PBE gives BaSrCuO3 [Imm2] (-1% biaxial strain in the (001) plane) an average volume per atom of 16.2 Å³/atom. PET-MAD-S 1.6 (machine-learned potential) gives rock-salt ZrC [Fm-3m] (+2.4% biaxial strain in the (110) plane) an average volume per atom of 13.6 Å³/atom. Measurements on unstrained ZrC (Fm-3m) find a volume of 12.98 Å³/atom (298 K, diffraction). PBEsol gives Ag3Cu3Sn2 [Pmm2] (+1.5% biaxial strain in the (100) plane, other dimensions held) a density of states within about 0.2 eV of the Fermi energy of 0.281 states/eV per atom and a mean in-plane stress σ_∥ (positive = tensile) of 3.232 GPa. LDA predicts that hcp Cu [P6_3/mmc, No. 194] (+2% (0001) biaxial strain) has an average volume per atom of 11.2 Å³/atom. In the lab, unstrained Cu (Fm-3m) shows a volume of 11.49 Å³/atom (180 K, diffraction).